Simulation summary

We ran bond-order (force field) on zinc-blende GaAs in F-43m (at 1.5 GPa) and found that its volume is 22.3 Å³/atom. Experiment gives GaAs (F-43m) at ambient pressure a volume of 22.59 Å³/atom (diffraction).